DFT results

[r2SCAN+rVV10] TlCuWS4 (space group I-4): average volume per atom = 24 Å^3/atom
[r2SCAN] chalcopyrite copper gallium disulfide (space group I-42d): average volume per atom = 19 Å^3/atom; vs experimental value: volume 18.75 Å³/atom (diffraction)
[r2SCAN] half-Heusler MnIrSn: average volume per atom = 19 Å^3/atom; vs experimental value: volume 19.69 Å³/atom (diffraction)
[r2SCAN] AcCo2P2 (space group I4/mmm): average volume per atom = 17 Å^3/atom
[HSE06] 2H-CuAlO2 (space group P63/mmc): average volume per atom = 10 Å^3/atom; vs experimental value: volume 9.99 Å³/atom (diffraction)
[PBE] SrAu2Ge2 (space group I4/mmm): average volume per atom = 22 Å^3/atom; vs experimental value: volume 21.05 Å³/atom (diffraction)
[r2SCAN+rVV10] cadmium telluride: average volume per atom = 35 Å^3/atom; vs experimental value: volume 34.01 Å³/atom (diffraction)
[r2SCAN] CsBa2PtAg4 (space group R-3m): average volume per atom = 32 Å^3/atom
[r2SCAN] BaCo2Al9 (space group P6/mmm): average volume per atom = 18 Å^3/atom
[r2SCAN+rVV10] NbIO6 (space group R-3): average volume per atom = 12 Å^3/atom
[HSE06+D3] zinc-blende boron nitride: average volume per atom = 6 Å^3/atom; vs experimental value: volume 5.91 Å³/atom (diffraction)
[r2SCAN] TbPd2P2 (space group I4/mmm): average volume per atom = 16 Å^3/atom
[r2SCAN] rock-salt calcium sulphide: average volume per atom = 23 Å^3/atom; vs experimental value: volume 23.03 Å³/atom (diffraction)
[r2SCAN+U] Ca3CoScO6 (space group R-3c): average volume per atom = 12 Å^3/atom
[r2SCAN] BaSc4Au3Sn (space group P4/nmm): average volume per atom = 24 Å^3/atom
[r2SCAN] RbMgScF6 (space group F-43m): average volume per atom = 15 Å^3/atom